Crystal; Space group; Functional; Remark; Result; expt.
Nb2FeS6; No. 8; r2SCAN+rVV10; doubtful; average electron effective mass 0.53 m_e; -
PbSe (lead selenide); No. 217; LDA; -; cell volume per atom 50.3 Å³ per atom; PbSe (Fm-3m): volume = 28.71 Å³/atom (diffraction)
USi3 (uranium trisilicide); No. 221; HSE06; -; "electronic DOS in a window of about ±0.2 eV centered on the Fermi energy 0.535 states/eV per atom; mean magnitude of the group velocity on the Fermi surface 5.098 10⁵ m/s; G_Hill 64.44 GPa; E_Hill 168.4 GPa; elastic stiffness constant C11 206.2 GPa; elastic stiffness constant C12 114.3 GPa"; -
VPt2; I41/amd; PBEsol; -; "theoretical density 17.23 g/cm^3; mean nearest-neighbour distance 2.664 Å; cell parameter a 3.854 Å; c-axis lattice parameter 22.90 Å; average of the 12 shortest interatomic distances from the V site 2.705 Å"; -